Calculated properties

crystal, space group, expt., theory, result
alpha-O5SV, -, volume 11.48 Å³/atom (diffraction), r2SCAN+rVV10, volume 11 Å³/atom
Cl2Mg5N2Te, I4/mmm, -, r2SCAN+rVV10, density 3.30 g/cm³; cohesive energy 3.65 eV/atom